Br6 Ra2 Sr1 (P-62m, hexagonal), cell parameters taken from Ba2SrBr6 by HSE06+BSE -> n(589 nm) with excitonic effects 2.050
HfO2 (P42/nmc) by HSE06+BSE -> n(589 nm) with excitonic effects 2.223 [experiment: HfO2 (phase not stated): refractive index = 1.95 (infrared)]
Be3CdSe4 (P-43m) by G0W0+BSE -> n(589 nm) with excitonic effects 2.601
spinel silicon nitride by HSE06+BSE -> n(589 nm) with excitonic effects 2.264 [experiment: Si3N4 (amorphous): refractive index = 2 (at 1060 nm, 298 K)]
Al4GaN5 (Immm) by HSE06+BSE -> n(589 nm) with excitonic effects 2.346
indium phosphate (InPO4) (I41/amd, tetragonal) by HSE06+BSE -> n(589 nm) with excitonic effects 1.838 [experiment: InPO4 (orthorhombic, Cmcm): refractive index = 1.618 (middle principal value)]
Cl1 Cs3 F2 (P-3m1, trigonal) by HSE06+BSE -> n(589 nm) with excitonic effects 1.679
ordered Al0.5Ga0.5N (P4/mmm, tetragonal) by HSE06+BSE -> n(589 nm) with excitonic effects 2.440
Ag1 B2 Cu1 S2 Se2 (C2, monoclinic), (010)-plane biaxial strain: -1.6% by HSE06+BSE -> n(589 nm) with excitonic effects 3.079
Al2 Ga1 N3 (Imm2, orthorhombic), -0.75% uniaxial strain parallel to [001] by HSE06+BSE -> n(589 nm) with excitonic effects 2.325 [experiment: Al2 Ga1 N3 (alloy, P63mc): refractive index = 2.174 (film, in the basal plane, prism coupling at 632.8 nm)]
I2 Mg2 Se1 (P-3m1, trigonal), cell parameters taken from Mg2SeBr2 by HSE06+BSE -> n(589 nm) with excitonic effects 2.551
beta-gallium oxide (C2/m, monoclinic) by G0W0+BSE -> n(589 nm) with excitonic effects 1.947 [experiment: refractive index = 1.9 (β, approximate, near infrared)]
Ca2 Ge3 O10 Si1 (P-1, triclinic) by HSE06+BSE -> n(589 nm) with excitonic effects 1.943
LaPbSbO6 (P312), at 15 GPa by G0W0+BSE -> n(589 nm) with excitonic effects 1.980
spinel zinc gallate (Fd-3m, cubic) by HSE06+BSE -> n(589 nm) with excitonic effects 1.996 [experiment: refractive index = 2.074 (spinel, single crystal, at 300 nm, ellipsometry)]
Be2ZnCdS4 (Pm) by HSE06+BSE -> n(589 nm) with excitonic effects 2.531